{"compound": "C15 ZrFe₂", "space_group": "Fd3̄m", "method": "phonons alone in PBEsol, with the spins held in order, at 300 K", "ρph(300 K) [micro-ohm cm]": 25.84, "mean free path of conduction electrons at 300 K limited by lattice vibrations alone [nm]": 5.8}
{"compound": "LaAcAl₂O₆", "space_group": "Fm3̄m", "method": "HSE06", "calculated bandgap energy [eV]": 5.20}
{"compound": "Cu₅Zn₃FeS₉", "space_group": "P31m", "system": "(21̄1̄2)-oriented surface", "method": "r2SCAN", "E_surf [J/m2]": 0.58}
{"compound": "Bi4CuSnIr7Se11", "space_group": "R3", "method": "r2SCAN+rVV10", "atomic volume [A^3/atom]": 20.0}
{"compound": "CuSc₂Te₄", "space_group": "Fd3̄m", "system": "(310)-oriented surface", "method": "r2SCAN", "E_surf [J/m2]": 0.42}
{"compound": "La₂NiIrB₂", "space_group": "P2₁", "method": "r2SCAN", "electrical resistivity due to phonon scattering at 300 K in the direction of highest conductivity, calculated with r²SCAN [micro-ohm cm]": 107.27, "maximum-to-minimum directional resistivity ratio from the r²SCAN functional": 3.28, "Ziman resistivity ρe-ph at T = 77 K (r²SCAN) [micro-ohm cm]": 24.64, "temperature coefficient of the phonon-limited resistivity at 300 K in r2SCAN [% per K]": 0.383, "Drude relaxation time at 300 K (r2SCAN) [fs]": 7.3, "r2SCAN plasma frequency [eV]": 2.14}
{"compound": "YPdGa₂", "space_group": "Cmcm", "method": "r2SCAN", "shear modulus G [GPa]": 55, "elastic modulus [GPa]": 141}
{"compound": "AcP", "space_group": "Fm3̄m", "system": "(100)-oriented surface", "method": "r2SCAN", "ionisation energy [eV]": 3.68}
{"compound": "Li₃BaYMg₂Sb₄", "space_group": "P3m1", "system": "(011̄2)-oriented surface", "method": "r2SCAN", "E_surf [J/m2]": 0.47}
{"compound": "KO₂", "space_group": "C2/c", "method": "HSE06+D3", "HSE06 maximum zone-center phonon frequency without the non-analytical term correction [cm^-1]": 1288, "Raman scattering efficiency of the strongest peak above 50 cm⁻¹ (HSE06) [10⁻⁹ per cm and steradian]": 140.4, "area of the dominant Raman line normalised to that of the whole spectrum, from the HSE06 hybrid functional [%]": 30, "total Raman dS/dΩ (HSE06, non-LO modes with ω > 50 cm⁻¹) [10⁻⁹ per cm and steradian]": 474.8, "experimental value": "KO2 (I4/mmm): highest zone-centre phonon 1146 cm⁻¹ (single crystal, Raman)"}
{"compound": "YPtSbO₆", "space_group": "P312", "system": "temperature: 300", "method": "r2SCAN", "lattice thermal conductivity along [001] at 300 K obtained by solving the BTE with r2SCAN force constants [W/m·K]": 9.71}
{"compound": "ZnAl₃GeN₅", "space_group": "P1", "method": "r2SCAN", "atomic volume [A^3/atom]": 10.8}